{"compound": "CoCuSi4", "space_group": "R-3m", "system": "ε_biax = +3% in the (0001) plane", "method": "PBEsol", "mean atomic volume [Å3/atom]": 13.9}
{"compound": "B24EuGd3", "space_group": "P4/mmm", "method": "PBE+U", "mean atomic volume [Å3/atom]": 10.0}
{"compound": "chalcopyrite MgSiAs2", "space_group": "I-42d", "expt.": "band gap 1.83 eV", "method": "PBE0", "theoretical energy gap [eV]": 2.41}
{"compound": "ordered InSe0.5S0.5", "system": "sheet", "method": "PBE+D4", "average two-dimensional elastic modulus E2D [N/m]": 52.31}